Computed values

When YZr$_3$B$_8$ (P6/mmm, No. 191) is calculated with PET-OMAD-S (machine-learned potential), the Voigt–Reuss–Hill shear modulus is 193.9 GPa, the aggregate Young's modulus Y (VRH) is 445.2 GPa, the elastic stiffness constant C$_{11}$ is 481.8 GPa, the elastic stiffness constant C$_{12}$ is 53.17 GPa, the elastic stiffness constant C$_{13}$ is 113.7 GPa and the elastic stiffness constant C$_{33}$ is 375.0 GPa.
We ran PET-OMAD-S (machine-learned potential) on zinc blende BeSe (F$\bar{4}$3m, No. 216) and found that its Voigt–Reuss–Hill shear modulus is 51.27 GPa, its aggregate Young's modulus Y (VRH) is 125.5 GPa, its elastic stiffness constant C$_{11}$ is 124.0 GPa, its elastic stiffness constant C$_{12}$ is 51.68 GPa, its elastic stiffness constant C$_{44}$ is 64.76 GPa and its ν$_H$ is 0.224.
When zinc blende InSb is calculated with DFT (PBEsol), the Voigt–Reuss–Hill shear modulus is 20.67 GPa, the aggregate Young's modulus Y (VRH) is 53.38 GPa, the elastic stiffness constant C$_{11}$ is 60.98 GPa, the elastic stiffness constant C$_{12}$ is 33.35 GPa, the elastic stiffness constant C$_{44}$ is 27.09 GPa and the ν$_H$ is 0.291. When it is measured, the shear modulus is 22.1 GPa (isotropic average of measured elastic constants), the Young's modulus is 61.9 GPa (zincblende, isotropic polycrystal average), the C11 is 67.2 GPa (zincblende, 298 K), the C12 is 36.7 GPa (single crystal, 298 K, adiabatic), the C44 is 30.2 GPa (single crystal, 300 K) and the Poisson's ratio is 0.27 (sphalerite).
We ran DFT (PBEsol) on 2H-AlN ((0001)-plane biaxial strain: -1%) and found that its Voigt–Reuss–Hill shear modulus is 121.3 GPa, its aggregate Young's modulus Y (VRH) is 305.9 GPa, its elastic stiffness constant C$_{11}$ is 398.2 GPa, its elastic stiffness constant C$_{12}$ is 150.3 GPa and its elastic stiffness constant C$_{13}$ is 108.9 GPa. Measurements on unstrained AlN (P63mc) find a shear modulus of 131 GPa and a Young's modulus of 350 GPa (typical value). Measurements on unstrained AlN (hexagonal, P63mc) find a C12 of 140 GPa (single crystal, extracted by fitting measured SAW data, surface acoustic wave velocities). Measurements on unstrained AlN (wurtzite, P63mc) find a C11 of 410 GPa (300 K) and a C13 of 99 GPa (298 K).